We ran r²SCAN shifted to the HSE06 gap on KLa(NH₂)₄ (space group C2/c) and found that its principal refractive index at 589 nm (50° from a) is 1.66, its index of refraction at 589 nm for light polarized 18° from the c-axis is 1.69 and its refractive index for 589 nm light polarised parallel to the b-axis is 1.70.

When Sr₄Al₅ (space group P6₃/mmc) is calculated with r²SCAN, the ε2 at 3 eV excluding the intraband (Drude) term is 12 and the ε2 at 5 eV excluding the intraband (Drude) term is 4.2.

When YMg₃Cu (space group I4mm) is calculated with r²SCAN, the intraband plasma frequency is 5.35 eV, the RMS Fermi velocity is 6.28 ×10⁵ m/s, the ρλ is 11.4 ×10⁻¹⁶ Ω m², the smallest intraband plasma frequency is 4.10 eV, the largest intraband plasma frequency is 5.88 eV and the product of bulk resistivity and mean free path (ρ0λ) along the optimal axis is 9.99 ×10⁻¹⁶ Ω m².

When Ag₃In₃SnS₈ (space group R3̄m) is calculated with r²SCAN, the formation energy from the elements is -0.53 eV atom⁻¹.

When TlUGeO₅ (space group C2/c) is calculated with r²SCAN+U shifted to the HSE06 gap, the refractive index n (λ → ∞) is 2.01, the electronic dielectric constant is 4.06, the real part of the complex refractive index at 589 nm is 2.07, the optical birefringence (λ → ∞) is 0.040, the double refraction for 589 nm light is 0.042 and the V-number is 26.

When Ge2VI6 (space group C2/m) is calculated with r²SCAN+U+rVV10, the hole mass 18° off the bc-plane normal is 0.91 m0, the m* of holes at 18° from the c-axis is 1.5 m0 and the hole mass along the b-axis is 2.2 m0.

We ran r²SCAN on Ti₃Nb (space group Amm2) and found that its Ti 3d partial density of states at the Fermi level per eV per Ti atom is 1.04 and its Nb 4d partial density of states at the Fermi level per eV per Nb atom is 0.89.

We ran HSE06 on Cu4TiSe4 (space group I-42m) and found that its calculated energy gap is 2.09 eV. Experiment gives Cu4TiSe4 (cubic, sulvanite-related 2x2x2 superstructure, F-43c) a band gap of 1.15 eV (film, spectroscopic ellipsometry).